Computed values

According to PBE, trigonal IrAl (P3m1, #156) ((0001) biaxial strain, ε = -2%) has a cell volume per atom of 14.2 Å^3/atom.
At the PBEsol+U level, Ag6SiWO8 (R3) shows a cell volume per atom of 14.5 Å^3/atom.
At the PBEsol level, orthorhombic GaAlPSb (Pmm2, #25) ((010) biaxial strain, ε = -2%) shows a cell volume per atom of 23.6 Å^3/atom.
At the r2SCAN+D3(BJ) level, orthorhombic Au2AgSn (Amm2, #38) shows a cell volume per atom of 18.6 Å^3/atom.
At the PBE+D3(BJ) level, trigonal WSeTe (P-3m1, #164) shows a cell volume per atom of 22.0 Å^3/atom.
According to PET-OMat-S+D3(BJ) (machine-learned potential), Sc3Al2N5 (R-3m) (+2.4% biaxial strain in the (0001) plane) has a cell volume per atom of 10.4 Å^3/atom.
At the PET-OMAD-S (machine-learned potential) level, hexagonal close-packed Ru ((10-10) biaxial strain, ε = -1.5%) shows a cell volume per atom of 13.0 Å^3/atom. In experiments on unstrained Ru (P63/mmc), the volume is 13.57 Å³/atom (diffraction).
According to PBE, tetragonal HfZrSi2O8 (I-4, #82) has a cell volume per atom of 10.0 Å^3/atom.